Q: What does BEEF-vdW give for In8MgSe7 [Cm] (close pair) (remark: doubtful: it includes the strain energy of another functional's geometry)?
A: The interaction energy of the pair (negative for attraction) is -1.080 eV.

Task: estimate the SevenNet-0 (machine-learned potential) result for a neutral Ir vacancy in Ir4Co [C2/m] (30-atom cell, Co-rich).
Answer: formation energy 1.63 eV

Task: estimate the r2SCAN+rVV10 result for ilmenite-type nickel(II) titanate (remark: not the ground state).
Answer: largest spin moment on one atom 1.657 μB
Measurements on it find an ordered moment of 2.25 μB (ilmenite, for Ni).

Task: estimate the PBEsol result for the (110) surface of MnCoCdSi [P4mm] (7.8-Å-thick slab).
Answer: mean distance to the nearest neighbour 2.420 Å, distance between the film's outermost nuclei 6.240 Å and shortest distance between two atoms 2.228 Å

Q: What does SevenNet-0 (machine-learned potential) give for Hf2FeIr2CoGa2 [P-4m2]?
A: The formation energy is -0.64 eV/atom.

Task: estimate the SevenNet-0 (machine-learned potential) result for Mn2GeSe4 [I-42m] (remark: not the ground state).
Answer: lowest optical phonon at the zone centre (negative if imaginary) 58.41 cm⁻¹

Q: What does vdW-DF3-opt1 give for ZrMo2Se4Te2 [Cm] (remark: doubtful: it includes the strain energy of another functional's geometry)?
A: The formation energy is -0.65 eV/atom.

Task: estimate the r2SCAN+D3(BJ)-ATM result for a neutral Cu interstitial in Ba3WO5Cl2 [P21/m] (44-atom cell).
Answer: net spin moment of the cell 1 μB and largest spin moment on one atom 0.383 μB

Q: What does MACE-MPA-0 (machine-learned potential) give for TlInAs2P4Se12 [P1]?
A: The transverse speed of sound in a polycrystal is 0.862 km/s and the elastic Debye temperature is 91.55 K.

Q: What does optB88-vdW give for a Ca-for-Pd substitution (Ca_Pd) in L12 Pd3Sn [Pm-3m] (site fraction 1/24) (remark: doubtful: it includes the strain energy of another functional's geometry)?
A: The substitution energy is -0.53 eV.

Q: What does HISS give for the (001) surface of ScBiO3 [P21/c] (3.8-Å-thick slab)?
A: The calculated smallest direct gap is 5.837 eV.

Task: estimate the HISS result for the (100) surface of Ba2Y2Ge2O [I4/mmm] (7.0-Å-thick slab) (remark: doubtful: it includes the strain energy of another functional's geometry).
Answer: surface energy 1.07 J/m2

Q: What does HSE06 give for ZrS3 [P21/m]?
A: The calculated widest gap near the Fermi level is 2.009 eV and the calculated gap between filled and empty levels is 2.009 eV.
When it is measured, the optical gap is 2.0 eV (rounded literature value).

Task: estimate the PBEsol result for the (11-20) surface of CsLiSnCl6 [P312] (9.8-Å-thick slab).
Answer: ionization energy 6.53 eV

Q: What does mBEEF give for the neutral Nb vacancy (V_Nb) (site 3 of 4) in Nb7Mo [P4/mmm] (supercell size: 32 atoms)?
A: The density of states within about 0.4 eV of the Fermi level is 1.188 states/eV per atom.

Task: estimate the PBEsol result for the (0001) surface of ilmenite-type zinc metastannate (9.4-Å-thick slab).
Answer: electron affinity 4.90 eV